Simulation summary

PET-OMat-S (machine-learned potential) gives ScRh4In3 in R-3m an average volume per atom of 16.8 Å3/atom.
r2SCAN+D3(BJ) gives C8H4N2O2 in P21/c an average volume per atom of 10.5 Å3/atom. Experiment gives it a volume of 10.21 Å³/atom (173 K, diffraction).
DFT-HSE06 gives tetragonal Li4OBr2 in I4/mmm, #139 an average volume per atom of 15.0 Å3/atom.
WC predicts that cubic TiFeNiZn in F-43m, #216 has an average volume per atom of 11.9 Å3/atom.
PET-OMat-S+D3(BJ) (machine-learned potential) gives C4H12Br4FeAs in F-43m (at 3 GPa) an average volume per atom of 12.3 Å3/atom.
DFT-PBEsol predicts that orthorhombic WCrNi6 in Pmm2, #25 (uniaxial [010] strain of +2%) has an average volume per atom of 11.1 Å3/atom.
DFT-HSE06 gives Mn6Fe3Co2Ni in Cm (+1% biaxial strain in the (001) plane) an average volume per atom of 10.1 Å3/atom.
MACE-MPA-0 (machine-learned potential) predicts that Sn2CoNi9 in P4/mmm has an average volume per atom of 12.2 Å3/atom.
DFT-r2SCAN predicts that SbGa4PAs4 in R3m has an average volume per atom of 24.3 Å3/atom.
DFT-PBEsol predicts that monoclinic Ba6SSe3Te2 in C2/m, #12 (under biaxial strain of -0.8% in the (100) plane) has an average volume per atom of 36.4 Å3/atom.
DFT-HSE06 gives rhombohedral CsAlS2 in R-3m, #166 an average volume per atom of 23.0 Å3/atom.
DFT-HSE06 gives orthorhombic Sc4SbS2 in Cmcm, #63 an average volume per atom of 20.2 Å3/atom.